Calculated properties

According to rev-vdW-DF2, ordered CuVSe$_{1.5}$S$_{1.5}$ (Pm) (under uniaxial strain of -0.75% in the [001] direction) has a volume per atom of 17.8 A^3/atom. According to MACE-MPA-0 (machine-learned potential), Pd$_{5}$P (C2/m) has a volume per atom of 15.2 A^3/atom. According to DFT-LDA, TaAlW$_{2}$Mo$_{2}$ (I4/mmm) has a volume per atom of 15.4 A^3/atom. According to r²SCAN+rVV10, Si2H2Cl4 (P21/c) has a volume per atom of 22.6 A^3/atom. At the vdW-DF-cx level, C$_{18}$H$_{10}$Br$_{2}$N$_{2}$O$_{4}$ (P2$_{1}$/c) shows a volume per atom of 11.1 A^3/atom. In experiments on it, the volume is 11.17 Å³/atom (298 K, diffraction). According to PET-OMAD-S (machine-learned potential), Hf2TiPd4P4 (Pm) has a volume per atom of 15.8 A^3/atom. According to DFT (PBEsol), Ta$_{2}$Ni$_{2}$Al (P4/mbm) has a volume per atom of 14.3 A^3/atom. According to HSE06 hybrid DFT, CsRbPtH$_{4}$ (I$\bar{4}$m2) (under uniaxial strain of +1% in the [100] direction) has a volume per atom of 23.3 A^3/atom. According to r2SCAN meta-GGA, Pb$_{2}$CdS$_{3}$ (Amm2) has a volume per atom of 25.3 A^3/atom. At the r2SCAN meta-GGA level, Mg$_{3}$Zn$_{3}$Se$_{5}$Te (P3m1) shows a volume per atom of 25.4 A^3/atom. According to MACE-MPA-0 (machine-learned potential), ordered In$_{2.5}$Ga$_{0.5}$AlNP$_{3}$ (Cm) (under uniaxial strain of +1% in the [001] direction) has a volume per atom of 21.6 A^3/atom. At the SevenNet-0 (machine-learned potential) level, LaErCu$_{2}$Si$_{2}$ (P$\bar{3}$m1) shows a volume per atom of 19.7 A^3/atom. According to EAM (force field), Pd$_{5}$Cu (P$\bar{6}$m2) has a volume per atom of 14.4 A^3/atom. According to PET-OMat-S (machine-learned potential), GeSiC$_{3}$ (Imm2) (pressurized to 2.5 GPa) has a volume per atom of 10.0 A^3/atom. According to r2SCAN meta-GGA, SrNiPdGe (P$\bar{6}$m2) has a volume per atom of 20.5 A^3/atom. According to PET-OMat-S (machine-learned potential), cubic tantalum mononitride (pressurized to 5 GPa) has a volume per atom of 10.6 A^3/atom. Measurements on TaN (P6/mmm) at ambient pressure find a volume of 11.31 Å³/atom (diffraction). According to r2SCAN meta-GGA, Pb$_{2}$ZnF$_{6}$ (I4/mmm) has a volume per atom of 13.7 A^3/atom. According to DFT (PBEsol), MnGaSi (Pnma) has a volume per atom of 12.0 A^3/atom. At the r2SCAN meta-GGA level, Fe$_{3}$Co$_{4}$Si (P4/mmm) shows a volume per atom of 11.2 A^3/atom. At the HISS level, Pd$_{15}$AgSn$_{4}$ (P4/mmm) shows a volume per atom of 15.8 A^3/atom. At the r2SCAN meta-GGA level, ordered EuZnGe$_{0.5}$Sn$_{0.5}$ (P$\bar{6}$m2) (remark: doubtful: it relaxed to a cell whose proportions differ from the given one's by over 8%) shows a volume per atom of 24.6 A^3/atom. At the DFT (PBEsol) level, CrMnPt$_{6}$ (P4/mmm) shows a volume per atom of 14.4 A^3/atom. According to r2SCAN meta-GGA, Pb2TiSnO6 (Fm-3m) has a volume per atom of 12.9 A^3/atom. According to PET-OMat-S (machine-learned potential), hcp Fe (P63/mmc) (+1% uniaxial strain along [1-100]) has a volume per atom of 10.3 A^3/atom. In the lab, unstrained Fe (Im-3m) shows a volume of 11.73 Å³/atom (diffraction).